DFT-HSE06 run on (11-20)-oriented PbTe surface (P6₃/mmc), 13.5 Å thick finished: computed energy band gap = 0.96 eV; vs experiment: bulk PbTe (cubic): band gap = 0.32 eV (300 K, direct)
DFT-r2SCAN run on Co5InAl4 (P4/mmm), (110) surface, 8.0 Å film finished: surface energy per unit area = 2.17 J m⁻²
DFT (LDA) run on AlAsSe₃ (C2/m), I atom occupying a Se lattice site (next to 2 Al and 1 As), on 1 of 18 sublattice sites (remark: doubtful: it includes the strain energy of another functional's geometry) finished: energy of substitution = 0.29 eV
DFT (LDA) run on ReB2-type WB₂, S atom occupying a B lattice site, on 1 of 16 sublattice sites finished: near-Fermi-level density of states (DOS, window half-width ≈ 0.4 eV) = 0.242 states/eV per atom
v2-sregTM run on (110)-oriented Ba₂IrO₆ surface (Fm-3m), 5.7 Å thick finished: workfunction = 5.17 eV
r²SCAN+D3(BJ) run on (100)-oriented LaPt₃Sb surface (I4mm), 12.5 Å thick finished: computed energy band gap = 0.00 eV
MACE-MPA-0 (machine-learned potential) run on WSe₃O₁₂ (C2) finished: mean atomic volume = 10.7 Å3/atom
DFT-HSE06 run on (010)-oriented Zr₂NiCu surface (P2₁/m), 6.2 Å thick finished: workfunction = 3.72 eV
r²SCAN+rVV10 run on CsLi₂BiBr₆ (R-3) finished: reciprocal of the direction-averaged inverse hole effective mass = 2.163 mₑ
DFT-r2SCAN run on Hf₂PdCu₂ (P4/mbm) finished: unit-cell edge length a = 6.867 Å, c-axis lattice parameter = 3.441 Å, density ρ = 12.09 g/cc, average nearest-neighbour interatomic distance = 2.550 Å, shortest nearest-neighbor distance = 2.416 Å
N12 run on Sc₃HfCu₂ (P4/mmm), neutral Sc vacancy defect (8-fold site), supercell size: 24 atoms finished: near-Fermi-level density of states (DOS, window half-width ≈ 0.4 eV) = 1.064 states/eV per atom
DFT-HSE06 run on (110)-oriented VCr₂Mn₃ surface (P4/mmm), 9.9 Å thick (remark: doubtful: it includes the strain energy of another functional's geometry) finished: surface energy per unit area = 3.36 J m⁻²
r²SCAN+D3(BJ)-ATM run on RbPO₃ (P2₁/c) finished: mean atomic volume = 16.3 Å3/atom; vs experiment: volume = 16.50 Å³/atom (diffraction)
AK13 run on Mg₄CdBeS₃Te₃ (Cm) finished: strong-absorption onset (α = 10 μm⁻¹) = 4.457 eV, reflectance at 589 nm = 13.45 %, 589 nm refractive index = 2.158, extinction coefficient k at 589 nm = 0.000, 193 nm refractive index = 2.680, extinction coefficient k at 193 nm = 1.756
DFT-r2SCAN run on ordered In₀.₃₇₅Ga₀.₂₅Al₀.₃₇₅N (Cmm2), neutral H interstitial defect, supercell size: 32 atoms finished: largest displacement magnitude among host-lattice atoms = 0.248 Å
PBEsol+DMFT run on SrRu₂O₆ (P-31m), Se atom occupying an O lattice site, on 1 of 18 sublattice sites finished: largest screened d-shell local moment in the paramagnetic phase = 0.876 Bohr magnetons, largest instantaneous d-shell magnetic moment = 1.885 Bohr magnetons
DFT (LDA) run on Co₁₀Ni₃Pt₃ (Imm2) finished: net magnetization = 1.25 μ_B/atom
DFT-HSE06 run on Cd₃S₂Te (P6₃mc) finished: unit-cell edge length a = 4.320 Å, c-axis lattice parameter = 21.19 Å, density ρ = 5.128 g/cc, average nearest-neighbour interatomic distance = 2.593 Å, shortest nearest-neighbor distance = 2.541 Å
DFT-HSE06 run on ordered AlP₀.₅As₀.₅, (110) thin film, approximately 8 Å thick, with N on the outermost As sites finished: ionization energy = 5.53 eV
DFT-HSE06 run on Ca2Ag2CoO2S2 (I4/mmm) finished: net magnetization = 0.33 μ_B/atom
HSEsol run on NiFe (P2/m) finished: net magnetization = 1.85 μ_B/atom; vs experiment: NiFe (alloy, Fm-3m): saturation moment per atom = 1.64 μB (magnetic induction)
r²SCAN+rVV10 run on MgCd7Te8 (I-42m), In substituting for Cd (site 3 of 3), 1 in 14 (remark: doubtful: it includes the strain energy of another functional's geometry) finished: energy of substitution = 1.02 eV
DFT-r2SCAN run on Sn4S4Se3Te (Cm), In substituting for Sn (site 3 of 3), 1 in 8 finished: unit-cell edge length a = 13.09 Å, b-axis lattice constant = 7.615 Å, c-axis lattice parameter = 7.645 Å, average distance from the dopant site to its 6 nearest neighbors = 2.711 Å, relative change in mean atomic volume = -0.628 %
MEAM (force field) run on (10-10)-oriented TiV₂ surface (P6₃/mmc), 8.7 Å thick finished: surface energy per unit area = 2.79 J m⁻²